Calculated properties

Formula  Symmetry  System  measured  Functional  Remark  Work function [eV]
HfSe2  -  P_Se in a sheet, in-plane strain εxx = εyy = -0.8%, 4.17% P  -  GGA-PBEsol  -  5.93
TaWN2  Imm2  (100) surface, 4.4 Å film  -  r²SCAN  -  4.22
HfSTe  P3m1, trigonal  sheet, thickness of 2 layers  -  rVV10  doubtful  4.91
(11-20)-oriented CGeSi2 surface  R3m, rhombohedral  8.8-Å-thick slab  -  GGA-PBE  -  4.68
(001)-oriented C54-Si2Ti surface  -  10.6-Å-thick slab  Si2Ti (Fddd): work function = 4.53 eV (photoemission in ultrahigh vacuum)  GGA-PBEsol  -  3.79
(100)-oriented rutile O2W surface  P42/mnm, tetragonal  10.0-Å-thick slab  O2W (P21/c): work function = 4.95 eV  GGA-PBEsol  -  6.03
TiIrSi2  -  (010) film, about 9 Å thick (on the ordered crystal's own axes), with Ge for the outermost Si  -  r²SCAN  -  4.61
Fe2STe  P21/m  sheet, 1 layer  -  LDA  -  4.60
(010)-oriented ordered Ta0.25Nb0.75Ru surface  Cmmm, orthorhombic  18.0-Å-thick slab  -  GGA-PBE  -  4.37
NiAl4  I4/m  (001) surface, 3.9 Å film  -  GGA-PBE  -  4.15
(001)-oriented fcc Cu surface  -  7.1-Å-thick slab  work function = 4.6 eV (single crystal, (001) face)  GGA-PBEsol  -  4.70
NiPd  -  (110) film, thickness ≈ 8 Å, indexed as {100} in the underlying cubic cell, Au substituted for the outermost Ni  -  r²SCAN  -  5.20
CHf  -  (001) film, t ≈ 12 Å, outermost Hf atoms replaced with Nb  -  GGA-PBEsol  -  3.75
BaAu2  P6/mmm  (11-20) surface, 12.0 Å film  -  GGA-PBEsol  -  3.33
TaS2  -  sheet  -  GGA-PBE  -  5.06
(100)-oriented NiPtSi2 surface  Pmn21, orthorhombic  3.5-Å-thick slab  -  GGA-PBEsol  -  4.70
Pt2GeSi  P4mm  (110) surface, 4.9 Å film  -  GGA-PBE  -  4.72
(10-10)-oriented hcp Pd surface  P63/mmc, hexagonal  9.6-Å-thick slab  Pd (Fm-3m): work function = 5.12 eV (given as chemical potential of solid metal)  revPBE  -  5.02
(100)-oriented GeMoSi surface  Cmmm, orthorhombic  7.0-Å-thick slab  -  optB88-vdW  -  4.25
CoNiAl2  P21  (001) surface, 13.7 Å film  -  LDA  -  4.69
CuO2Sn  P4mm, tetragonal  sheet, thickness 1 layer  -  vdW-DF  doubtful  4.79
HfTaSi  Pnma  (010) surface, 3.6 Å film  -  GGA-PBEsol  -  3.74
(101)-oriented ThCr2Si2-type As2BaRh2 surface  I4/mmm, tetragonal  11.5-Å-thick slab  -  GGA-PBEsol  -  4.12
(11-20)-oriented GaInLi3 surface  R3m, rhombohedral  9.0-Å-thick slab  -  GGA-PBE  -  3.49